Calculated properties

[DFT (r2SCAN)] Ca₃PbTi₈F₄₀ (111) surface (Cm, #8): surface energy = 0.2 J/m2
[r2SCAN+U] TlFeO₃ (Pnma, #62): formation energy = -1.3 eV/atom
[r2SCAN+rVV10] Ag₇Cd₆ (R-3m, #166): formation energy = 0.0 eV/atom
[the study of adsorption in HSE06 (starting from r2SCAN's structures)] Cs₅GeAs₃ (001) surface (Pnma, #62) (remark: at this coverage): adsorption energy of H by HSE06 = 0.41 eV, adsorption energy of H less that of S by HSE06 = 1.79 eV
[DFT (r2SCAN)] Hf₄ZnN₂ (Cmcm, #63): shear modulus = 119 GPa, Young's modulus = 297 GPa
[r2SCAN+rVV10] La₃Ni₄Al₇ (100) surface (C2/m, #12), no spin: surface energy = 1.4 J/m2
[DFT (r2SCAN)] CuAu-ordered Ga₀.₅Al₀.₅As (112) surface: ionization energy = 5.4 eV
[DFT (r2SCAN)] X2-Sc₂SiO₅ (11-1) surface: surface energy = 1.2 J/m2
[DFT (r2SCAN)] AgCuCdSnSe₄ (I-4, #82): volume = 26 Å³/atom
[r2SCAN+rVV10] LiCaAlF6 (P-31c): volume = 11 Å³/atom; vs observed: volume = 11.63 Å³/atom (diffraction)
[r2SCAN+U] SrCrF₄ (I4/mcm, #140) (remark: the magnetic order is undecided): largest atomic moment = 3.07 μB, magnetisation = 0.53 T, lead of parallel spins over the best other order = 0.0 meV per magnetic atom
[DFT (r2SCAN)] Zr₈C₄O (100) surface (P-4m2, #115): surface energy = 1.7 J/m2
[hybrid DFT (HSE06)] Na₂Ni(CN)₄·3H₂O (P-1, #2): computed least direct gap = 4.12 eV
[the study of doping limits (r2SCAN, against HSE06's band edges)] Li₂In₃SbO₈ (R-3m, #166): n-type doping limit below the conduction-band bottom = -0.23 eV, p-type doping limit above the valence-band top = 1.97 eV
[DFT (r2SCAN)] Ba4AgAuO6 (Cmcm): formation energy = -2.1 eV/atom
[DFT (r2SCAN)] Fe₃₁Si (Fm-3m, #225): formation energy = 0.0 eV/atom
[harmonic phonons (r2SCAN, with PBEsol's Born charges)] Gd₂MgO₄ (Pnma, #62): lowest optical phonon at Γ (negative if imaginary) by r2SCAN = 49 cm⁻¹, highest phonon at Γ without the LO shift by r2SCAN = 678 cm⁻¹, lowest phonon among the waves that double the cell (negative if imaginary) by r2SCAN = 33 cm⁻¹, most imaginary phonon (negative, or 0 if there is none) by r2SCAN = 0 cm⁻¹, top of the phonon spectrum by r2SCAN = 689 cm⁻¹, mean phonon frequency by r2SCAN = 303 cm⁻¹
[r2SCAN+rVV10] KSCN (Pbcm), (101) surface: surface energy = 0.3 J/m2
[hybrid DFT (HSE06)] LaIn₃S₆ (P2₁/m, #11): computed band gap = 1.9 eV
[rev-vdW-DF2] ZnSnF₄ (C2, #5): volume = 15 Å³/atom
[HSE06+D3] Bi3InSe6 (R3m): computed least direct gap = 0.77 eV, density = 7.63 g/cm³, energy above competing phases = 2 meV/atom
[DFT (r2SCAN)] Ba2Nb5O9 (P4/mmm): bulk modulus = 194 GPa
[DFT (r2SCAN)] Heusler Ru2TiGa (Fm-3m): formation energy = -0.7 eV/atom
[r2SCAN+U] BaCrReO₆ (P312, #149): net magnetic moment = 0.0 μB/atom
[r2SCANh] Mg8Zn8Si16SbAs31 (P1): net magnetic moment = 0.0 μB/atom
[DFT (r2SCAN)] HfPtAl (Pnma): density = 12.75 g/cm³, energy above competing phases = 23 meV/atom, cohesive energy = 6.31 eV/atom, states at Fermi level = 0.44 per eV per atom
[r2SCAN+U] NiSeO₄ (112) surface (Cmcm, #63): surface energy = 0.6 J/m2
[r2SCAN+U] Sr₄Mn₃O₁₀ (Cmce, #64): elongation of the equilibrium shape = 1.02, flatness of the equilibrium shape = 1.051, share of the equilibrium shape on its main form of face = 31 %, mean surface energy of the equilibrium shape = 1.00 J/m², formation energy of a 5 nm particle = -2.524 eV per atom, sphericity of the equilibrium shape = 0.91
[DFT (r2SCAN)] SmRhZn (210) surface (Pnma, #62): adsorption energy of H2O by r2SCAN = -0.82 eV, adsorption energy of NH3 by r2SCAN = -0.93 eV, adsorption energy of H2O less that of NH3 by r2SCAN = 0.112 eV
[NEVPT2] Hg3Zn2TeSe4 (Imm2): energy of Co²⁺'s ⁴T1(F) band = 0.697 eV, energy of Co²⁺'s ⁴T1(P) band = 2.27 eV
[r2SCAN+rVV10] TiSe₂ (R-3m, #166): net magnetic moment = 0.0 μB/atom
[r2SCAN+rVV10] Ag₁₆Zn₈CrSn₇Te₈S₂₄ (Cm, #8): bulk modulus = 59 GPa